According to HSEsol, Mg3Sc2O6 in R3m has a computed energy band gap of 4.1 eV. According to WC, CeMn3B2 in P6/mmm has a computed energy band gap of 0.0 eV. At the HSE level, Ta3W in Immm (+1.8% shear strain between [100] and [010]) shows a computed energy band gap of 0.0 eV. At the r2SCANh level, MgPb2SSe2 in Cmc21 shows a computed energy band gap of 1.8 eV. At the r2SCAN+rVV10 level, Sr3Bi2Se6 in R-3m (+2.4% [1-100] uniaxial strain) shows a computed energy band gap of 0.8 eV. According to HSE06+D3(BJ), C10H8Br2Cl2N2Pt in P-1 has a computed energy band gap of 3.3 eV. According to r²SCAN, ZrNb6C2N5 in Imm2 has a computed energy band gap of 0.0 eV. At the evGW@r2SCAN level, Ga2AlPSe3 in Cm shows a computed energy band gap of 2.2 eV. Experiment gives unstrained Rb2Cu2TiS4 (P42/mcm) a band gap of 2.19 eV (optical absorption). At the GGA-PBEsol level, Rb2Cu2TiS4 in P4_2/mcm ((001) biaxial strain, ε = -0.5%) shows a computed energy band gap of 1.6 eV. According to r2SCAN+rVV10, InBN2 in C2/m has a computed energy band gap of 0.4 eV. According to BLYP, Pb7S6Te in R-3m has a computed energy band gap of 0.5 eV. At the HISS level, LaMnSbO6 in P312 (at 9 GPa) shows a computed energy band gap of 5.0 eV. In the lab, unstrained CuInS2 (chalcopyrite, I-42d) shows a band gap of 1.5 eV. According to evGW0@r2SCAN, CuAu-ordered copper indium sulfide ((001) biaxial strain, ε = +0.8%) has a computed energy band gap of 0.5 eV. At the HSE level, LiGeBiTe3 in P3m1 shows a computed energy band gap of 1.3 eV. At the PBEsol0 level, Ca2TiO3F2 in P4/nmm shows a computed energy band gap of 4.7 eV. At the rev-vdW-DF2 level, ordered Ge0.5Sn0.5OI in P4mm shows a computed energy band gap of 0.0 eV. At the MGGAC level, PbCdSn2SeS3 in Cm shows a computed energy band gap of 0.7 eV. At the M06-2X level, Rb2InBiBr6 in Fm-3m shows a computed energy band gap of 3.2 eV. At the r²SCAN level, Tl2VSCl5 in I4mm ((001) biaxial strain, ε = +1%) shows a computed energy band gap of 0.9 eV. At the HSE level, Ni2In3Bi in Fmm2 (using the Ag2In3Bi cell parameters) shows a computed energy band gap of 0.0 eV. At the HSE level, ordered PdTe0.5Se0.5S in P1 ((001) biaxial strain, ε = +1%) shows a computed energy band gap of 1.0 eV. According to optPBE-vdW, Ta2MnAu9 in P4/mmm has a computed energy band gap of 0.0 eV. In the lab, Mg0.25Zn0.75O (alloy, P63mc) shows a band gap of 3.83 eV (film, optical absorption). At the GW (G0W0@PBE) level, ordered Mg0.25Zn0.75O in Pm (+1.5% [001] uniaxial strain) shows a computed energy band gap of 2.6 eV. At the M08-HX level, Cu3TaS3Te in R3m shows a computed energy band gap of 4.7 eV.